Simulation summary

- orthorhombic Mg3Cd5Te8 [#38], Amm2 ordering, 54% unlike pairs: GGA-PBE average electron effective mass 0.11 m_e
- rock salt InN, geometry optimized from Pmmn: PBE+D3 (remark: doubtful: it includes the strain energy of another functional's geometry) heat of formation 0.2 eV per atom [measured: InN (wurtzite, P63mc): formation enthalpy -19.3 kJ/mol, or -0.1 eV/atom]
- monoclinic TaVS5 [#12]: PET-MAD-S 1.6 (machine-learned potential) volume 28 Å³ per atom
- WTiS3Te [P3m1]: GGA-PBEsol total magnetic moment per atom 0.0 μ_B/atom
- tetragonal GeO2, biaxially strained by +0.5% in the (001) plane: HSE06@PBE calculated min. direct gap 3.366 eV [measured: unstrained GeO2 (rutile, P42/mnm): band gap 4.68 eV (10 K, optical absorption)]
- Cd4HgTe5 [P3m1]: GGA-PBE (remark: doubtful: it includes the strain energy of another functional's geometry) heat of formation -0.3 eV per atom
- trigonal Bi2SbSe3 [#164]: PET-OMat-S (machine-learned potential) volume 28 Å³ per atom
- SnAsSe3, sheet, +4.8% in-plane uniaxial strain perpendicular to the shortest lattice vector: r²SCAN EA 4.6 eV